SnZr2Ag (I4/mmm)
functional: DFT (LDA)
volume per atom: 20 Å³/atom

cadmium chloride (P42/mnm)
functional: hybrid DFT (HSE06)
volume per atom: 26 Å³/atom
measured: CdCl2 (R-3m): volume 24.94 Å³/atom (diffraction)

ordered CdS0.6Se0.2Te0.2 (Imm2)
functional: DFT (LDA)
volume per atom: 26 Å³/atom

ordered Si0.5Sn0.5 (Cm)
functional: r2SCAN+SOC
volume per atom: 27 Å³/atom

ThSiSe (I4/mmm)
functional: DFT-PBEsol
volume per atom: 23 Å³/atom

fcc Ir (Fm-3m), +0.8% uniaxial strain along [110]
functional: rMS-RPBEl
volume per atom: 14 Å³/atom
measured: unstrained Ir (Fm-3m): volume 14.15 Å³/atom (diffraction)

niobium gallium carbide MAX phase (P63/mmc), (10-10) plane strained biaxially by +2.4%
functional: DFT (LDA)
volume per atom: 14 Å³/atom

FeC2N2S2 (P-1)
functional: rVV10
volume per atom: 16 Å³/atom
measured: FeC2N2S2 (C2/m): volume 16.92 Å³/atom (10 K, diffraction)